DFT-HSE06 predicts that zinc metagermanate (Ibam, #72) has a calculated E$_g$ of 4.35 eV.
HSE12s gives chalcopyrite cadmium tin phosphide a calculated maximum bandgap in the neighbourhood of the Fermi energy of 1.232 eV and a calculated HOMO-LUMO energy gap ΔE$_{HL}$ of 1.232 eV. When it is measured, the band gap is 1.17 eV.
PET-OMat-S+D3(BJ) (machine-learned potential) predicts that Hf2SnS6 (P-31m) has a mean atomic volume of 22.0 Å³/atom.
MACE-MPA-0 (machine-learned potential) gives YLu$_3$Sc$_4$In$_2$N$_{10}$ (C2, #5) a formation energy per atom of -1.48 eV/atom.
r2SCAN+D3(BJ)-ATM gives a neutral missing Sc atom (v$_{\mathrm{Sc}}$) (site 1 of 2) in Sc$_2$In$_3$GaN$_6$ (Pm, #6) (24-atom supercell, referenced to the pure elements) a ΔE$_f$ of 9.77 eV.
DFT-PBEsol gives GdYCuO$_4$ (Cmcm, #63) (remark: doubtful: the cell and its end members may not have kept one structure) a mixing enthalpy with respect to I4/mmm Gd$_2$CuO$_4$ and I4/mmm Y$_2$CuO$_4$ of 0.968 meV atom⁻¹.
DFT-PBEsol gives a neutral Cu antisite on the Pt site (Cu$_{\mathrm{Pt}}$) (next to 8 Cu and 4 Pt) in Pt$_3$Cu$_5$ (Cmmm, #65) (calculated in a cell of 32 atoms) a near-Fermi-level density of states (DOS, window half-width ≈ 0.4 eV) of 0.652 states/eV per atom.
rVV10 predicts that a neutral missing Se atom (v$_{\mathrm{Se}}$) (site 2 of 4) in ordered GaTe$_{0.125}$Se$_{0.5}$S$_{0.375}$ (P3m1, #156) (48-atom supercell, referenced to the pure elements) has a ΔE$_f$ of 2.59 eV.
DFT-PBEsol predicts that SrTiPd6 (P4/mmm) has a near-Fermi-level density of states (DOS, window half-width ≈ 0.4 eV) of 0.631 states/eV per atom.
DFT-HSE06 predicts that ordered Pd$_2$PtAl$_{0.5}$In$_{0.5}$ (I4/mmm, #139) has a calculated E$_g$ of 0.00 eV.
DFT-PBEsol gives the (101) surface of Nb4GaSb2 (I4/mcm) (11.2 Å film) a near-Fermi-level density of states (DOS, window half-width ≈ 0.2 eV) of 0.698 states/eV per atom.
GAM predicts that MnNiSeS3 (Cm) (remark: doubtful: it includes the strain energy of another functional's geometry) has a formation energy per atom of 0.05 eV/atom.
DFT-HSE06 gives GaAl$_2$As$_3$ (Cmc2$_1$, #36) a calculated maximum bandgap in the neighbourhood of the Fermi energy of 1.971 eV and a calculated HOMO-LUMO energy gap ΔE$_{HL}$ of 1.971 eV.
DFT-PBEsol gives C11b Cr2Al (I4/mmm) a near-Fermi-level density of states (DOS, window half-width ≈ 0.4 eV) of 0.770 states/eV per atom.
PBEsol+DMFT predicts that Ti3InN (R-3m) has a maximum dynamically screened moment of a d shell in the paramagnetic state of 0.277 Bohr magnetons and a largest instantaneous d-shell magnetic moment of 1.615 Bohr magnetons.
DFT-r2SCAN predicts that Cr substituting for Co in TaCo2 (Fd-3m) (1 in 16) (remark: doubtful) has a total spin moment per cell of 24.25 Bohr magnetons and a largest local magnetic moment (spin contribution) of 1.568 Bohr magnetons.
DFT-HSE06 gives the (010) facet of ordered In$_{0.5}$Ga$_{1.5}$NSb (Cm, #8) (7.6 Å thick) a calculated E$_g$ of 1.36 eV.
DFT-HSE06 gives the (0001) facet of MgCoO$_3$ (R$\bar{3}$, #148) (9.0 Å thick) an ionization potential (IP) of 9.12 eV.
DFT-r2SCAN predicts that the (010) facet of Sr$_2$UCu$_2$S$_5$ (C2/m, #12) (3.9 Å thick) has an ionization potential (IP) of 4.10 eV.
HSE06+D3(BJ) predicts that a neutral missing Ta atom (v$_{\mathrm{Ta}}$) in HfTaSnS$_6$ (P3m1, #156) (calculated in a cell of 36 atoms) has a near-Fermi-level density of states (DOS, window half-width ≈ 0.4 eV) of 0.160 states/eV per atom.
PBEsol+DMFT gives a Nb-for-Ti substitution (Nb$_{\mathrm{Ti}}$) in TiV$_2$Sn (P4$_2$/mmc, #131) (doped with 25% niobium) a maximum dynamically screened moment of a d shell in the paramagnetic state of 0.589 Bohr magnetons and a largest instantaneous d-shell magnetic moment of 2.022 Bohr magnetons.
MS1 predicts that the (001) facet of WInO$_4$ (P2$_1$/c, #14) (8.0 Å thick) has a work function Φ of 6.11 eV.
rev-vdW-DF2 gives a neutral In-on-Sn antisite (5-fold site) in Ba2In4GeSn3 (P-4m2) (30-atom cell, from the pure elements) (remark: doubtful: it includes the strain energy of another functional's geometry) a ΔE$_f$ of -0.10 eV.
DFT-PBEsol predicts that L12 TiRh$_3$ has a near-Fermi-level density of states (DOS, window half-width ≈ 0.2 eV) of 0.918 states/eV per atom and a Fermi velocity averaged over the Fermi surface of 4.059 10⁵ m/s.